DFT results

HgGaSe2Br [P2/m]
functional: DFT (r2SCAN)
computed minimum direct band gap: 0.442 eV

ScAlO3 [I4/mcm], at 12 GPa
functional: MACE-MPA-0+D3(BJ) (machine-learned potential)
V/N: 8.9 Å^3/atom
observed: ScAlO3 (Pnma) at ambient pressure: volume 9.30 Å³/atom (283 K, diffraction)

CaHf₂O₆Sr [I4̄2m], -3.6% isotropic strain within the (001) plane
functional: DFT (r2SCAN)
V/N: 12.6 Å^3/atom

ordered In₀.₇₅Ga₀.₂₅P [R3m]
functional: DFT (PBEsol)
lowest q = 0 optical phonon frequency ν_opt (minus sign if imaginary): 44.48 cm-1

CoGeMo [P6̄2m]
functional: DFT (PBEsol)
V/N: 13.1 Å^3/atom

NbN [Fm-3m]
functional: PBE+rVV10L
mean density of states in a window of roughly ±0.2 eV centred on E_F: 0.494 states/eV per atom

CsH₆KMn [F4̄3m]
functional: PET-OMat-S+D3(BJ) (machine-learned potential)
remark: without LO-TO splitting
ω_max(Γ): 1701 cm-1

rock-salt CSi [Fm3̄m]
functional: rev-vdW-DF2
V/N: 8.3 Å^3/atom
observed: CSi (24-layer polytype, R3m): volume 10.37 Å³/atom (diffraction)

CuTi [P6̄m2]
functional: DFT (PBE)
remark: without LO-TO splitting
ω_max(Γ): 239 cm-1

ordered GeS₁.₇₅Se₀.₂₅ [P3m1], +2% isotropic strain within the (0001) plane
functional: PBE+D3(BJ)
strain energy E_s: 7.415 meV/atom
mean in-plane stress σ_∥ (positive = tensile): 3.071 GPa

AsBiMn₂Na₂ [P4mm]
functional: MACE-MPA-0 (machine-learned potential)
formation energy: -0.15 eV atom⁻¹

AlB₃N₂Sb₂ [P3m1]
functional: MACE-MPA-0 (machine-learned potential)
lowest q = 0 optical phonon frequency ν_opt (minus sign if imaginary): -37.56 cm-1

CuInO₈W₂ [P2]
functional: DFT (PBEsol)
remark: doubtful
hole effective mass m_h* harmonically averaged over directions: 2.824 m_e

MgCdZn2S4 [P3m1]
functional: mBJ
CBM effective mass: 0.30 m_e

LuN₂ [Fm3̄m]
functional: PET-OMAD-S (machine-learned potential)
formation energy: 0.27 eV atom⁻¹

Ti2CoSi [F-43m], +2% biaxial strain in the (001) plane
functional: DFT-LDA
magnetization M: 0.73 μB per atom

rock-salt InN
functional: GFN1-xTB (tight binding)
G_H: 71.75 GPa
VRH-averaged elastic modulus E: 180.5 GPa
total energy per atom referenced to the wurtzite (B4) structure: 124.7 meV/atom
Poisson's ratio (Voigt–Reuss–Hill average): 0.258
isotropic aggregate V_P: 5.431 km/s
transverse elastic wave velocity in the polycrystal: 3.103 km/s

NZr [Fm3̄m], at a pressure of 9 GPa
functional: AM05
remark: without LO-TO splitting
ω_max(Γ): 535 cm-1

HfHo₂Ni₁₅Tm₂ [P4/mmm]
functional: DFT (PBE)
formation energy: -0.34 eV atom⁻¹

FH₂Y [P4/mmm], at a pressure of 6 GPa
functional: vdW-DF-C09
V/N: 17.4 Å^3/atom

AlAs₂Ga₂P [I4̄m2]
functional: DFT-LDA
lowest q = 0 optical phonon frequency ν_opt (minus sign if imaginary): 80.13 cm-1

wurtzite GaN [P63mc], +1.5% biaxial strain in the (0001) plane, other dimensions held
functional: DFT (PBEsol)
lowest q = 0 optical phonon frequency ν_opt (minus sign if imaginary): 139.7 cm-1
mean clamped-ion dielectric constant: 6.017
directionally averaged long-wavelength refractive index: 2.453
observed: unstrained GaN (hexagonal, P63mc): electronic permittivity 5.35 (298 K); unstrained GaN (wurtzite, P63mc): refractive index 2.3 (300 K)

As₂Mg₃ [P3̄m1], at the lattice parameters of Mg₃Sb₂
functional: PET-OMAD-S (machine-learned potential)
remark: without LO-TO splitting
ω_max(Γ): 225 cm-1

Ba₂O₆TiZr [P4/mmm], uniaxially strained by -2% along [100]
functional: LAK
hole effective mass m_h* harmonically averaged over directions: 1.398 m_e

ordered Al₃Si₀.₅Ge₀.₅ [P6̄m2], uniaxially strained by +3% along [11̄00]
functional: DFT (PBE)
a-axis length: 5.798 Å
length of lattice vector c: 4.719 Å
ρ: 3.244 g cm⁻³
nearest-neighbor distance averaged over all atoms: 2.798 Å
shortest center-to-vertex distance in the Ge coordination polyhedron: 2.809 Å
longest center-to-vertex distance in the Ge coordination polyhedron: 2.925 Å

PrMnAl2Sn2 [Cmcm]
functional: DFT (PBE)
formation energy: -0.19 eV atom⁻¹

In2Ga2AlSb5 [R3m], +1.5% biaxial strain in the (0001) plane
functional: DFT (r2SCAN)
V/N: 32.2 Å^3/atom

Ca₂HN [P3̄m1], at the lattice parameters of Ca₂NF
functional: HSE06@PBE
computed bandgap energy: 2.87 eV

HfO₂ [P4₂/nmc], at a pressure of 7.5 GPa
functional: DFT (PBE)
a-axis length: 3.554 Å
length of lattice vector c: 5.129 Å
ρ: 10.79 g cm⁻³
nearest-neighbor distance averaged over all atoms: 2.061 Å
shortest center-to-vertex distance in the O coordination polyhedron: 2.061 Å
longest center-to-vertex distance in the O coordination polyhedron: 2.061 Å
observed: HfO2 (tetragonal, P42/nmc) at ambient pressure: density 10 g/cm³ (high-temperature form)

C₂ScTa [P6₃/mmc], -0.5% isotropic strain within the (112̄0) plane
functional: DFT (PBE)
relative change in the (112̄0) interplanar spacing: 0.308 %

V5B2Si [I4/mcm]
functional: DFT (r2SCAN)
formation energy: -0.75 eV atom⁻¹

Al₃Co₃TaTi [Pmm2], at a pressure of 3 GPa
functional: DFT (PBEsol)
longest center-to-vertex distance in the Ta coordination polyhedron: 2.770 Å
relative change in volume ΔV/V_0: -1.664 %